Simulation summary

When HfZr₃Ni₄Sn₄ in P4̄3m is calculated with PET-OMAD-S (machine-learned potential), the volume is 19 Å³/atom. When famatinite Cu3SbS4 in I-42m (at 8 GPa) is calculated with PBE, the volume is 18 Å³/atom. In the lab, Cu3SbS4 (I-42m) at ambient pressure shows a volume of 19.55 Å³/atom (diffraction). We ran PBE+rVV10L on fluorite-type CoSi₂ in Fm3̄m (uniaxially strained by +0.75% along [001]) and found that its volume is 13 Å³/atom. Experimentally, unstrained CoSi2 (Fm-3m) has a volume of 12.87 Å³/atom (diffraction). When rock-salt RbBr in Fm-3m is calculated with optB88-vdW, the volume is 41 Å³/atom. When it is measured, the volume is 40.65 Å³/atom (diffraction).